Calculated properties

At the MACE-MPA-0+D3(BJ) (machine-learned potential) level, β-Ga2O3 (C2/m) (+4.5% biaxial strain in the (001) plane) shows a total energy per atom referenced to zero strain of 41.59 meV per atom and an average in-plane stress (σ<sub>xx</sub> + σ<sub>yy</sub>)/2 (tensile > 0) of 13.11 GPa.

At the optB88-vdW level, W<sub>2</sub>S<sub>3</sub>Se (P3m1) shows a mean atomic volume of 19.0 Å³/atom.

At the SevenNet-l3i5 (machine-learned potential) level, Cd2YNbO6 (Fm-3m) (remark: without LO-TO splitting) shows a highest optical phonon frequency at Γ of 845 cm^-1.

According to r2SCAN, BST 50/50 (I4mm) has a mean atomic volume of 12.5 Å³/atom.

Measurements on LiAlO2 (P41212) find a volume of 10.52 Å³/atom (diffraction). According to PBE+U, LiAlO2 (R-3m) has a mean atomic volume of 10.2 Å³/atom.

At the PBE+D3(BJ) level, CdP2 (Pna21) (remark: doubtful: it includes the strain energy of another functional's geometry) shows a formation enthalpy of -0.09 eV/atom.

At the PBEsol level, MnCo (Pm-3m) (+3% biaxial strain in the (111) plane, other dimensions held) shows a N(E) within ~0.2 eV of E<sub>F</sub> of 0.923 states/eV per atom, a mean Fermi velocity ⟨v<sub>F</sub>⟩ of 2.922 10⁵ m/s, a spin polarization ratio near the Fermi energy of 82.06 %, a largest on-site spin moment of 2.832 μB, a total energy per atom referenced to zero strain of 30.17 meV per atom and an average in-plane stress (σ<sub>xx</sub> + σ<sub>yy</sub>)/2 (tensile > 0) of 13.73 GPa.

According to r2SCAN, RhNi2Cu2Al5 (Cm) has a calculated band gap of 0.00 eV.

Experimentally, BAs (F-43m) has a volume of 13.63 Å³/atom (diffraction). According to MACE-MPA-0+D3(BJ) (machine-learned potential), cubic boron monoarsenide (F-43m) has a mean atomic volume of 13.6 Å³/atom.

According to B3LYP, In<sub>3</sub>Ga<sub>2</sub>P<sub>3</sub>As<sub>2</sub> (R3m) has a calculated minimum direct energy gap of 1.095 eV.

At the HSE06 level, Sc<sub>3</sub>AlN<sub>4</sub> (C2/m) shows a calculated band gap of 1.29 eV.

At the PBEsol level, GeSi4C4Sn (P3m1) (-2% biaxial strain in the (10-10) plane) shows a mean atomic volume of 12.8 Å³/atom.

At the r2SCAN level, ZnSe (P63/mmc) (remark: doubtful: it includes the strain energy of another functional's geometry) shows an energy relative to zinc blende of 341.8 meV per atom.

Measurements on ZrSiO4 (phase not stated) find a formation enthalpy of -2036 kJ/mol (298 K). At the PBE level, ZrSiO4 (Pmmm) shows a formation enthalpy of -2.71 eV/atom.

According to PBE, boron monophosphide (P-6m2) has a N(E) within ~0.2 eV of E<sub>F</sub> of 0.316 states/eV per atom, a mean Fermi velocity ⟨v<sub>F</sub>⟩ of 14.11 10⁵ m/s and an energy relative to zinc blende of 1300 meV per atom.

According to SevenNet-0 (machine-learned potential), NbTaCSi (R3m) has a minimum optical phonon frequency ω<sub>min</sub> at the Γ point (imaginary modes negative) of 134.3 cm^-1.

According to PBE, HfTiSi<sub>2</sub>O<sub>8</sub> (I-4m2) has a calculated minimum direct energy gap of 2.675 eV.

At the PBEsol level, InGaScAlO<sub>6</sub> (R3) (-1% uniaxial strain along [0001]) shows a mean atomic volume of 10.5 Å³/atom.

According to r2SCAN, Sc<sub>5</sub>InN<sub>6</sub> (P2/m) has a calculated band gap of 0.90 eV.

According to PBEsol, IrPtCoAl<sub>3</sub> (P4mm) has a mean atomic volume of 13.0 Å³/atom.

According to LDA, ZrSiGe2 (P-4m2) has a mean atomic volume of 23.8 Å³/atom.

As measured, TiO2 (rutile, P42/mnm) has a highest zone-centre phonon of 826 cm⁻¹ (Raman-active B2g mode). According to PBEsol, baddeleyite titanium(IV) oxide (remark: without LO-TO splitting) has a highest optical phonon frequency at Γ of 778 cm^-1.

According to PBEsol, SnFeGe (Ima2) (spins alternating (001) planes) has a lattice parameter a of 5.062 Å, a unit cell dimension b of 6.187 Å, a c of 6.159 Å, a density of 8.512 g/cc and a mean NN distance of 2.590 Å.

At the PBE level, CdZn2S3 (Imm2) (+0.5% biaxial strain in the (100) plane) (remark: without LO-TO splitting) shows a highest optical phonon frequency at Γ of 306 cm^-1.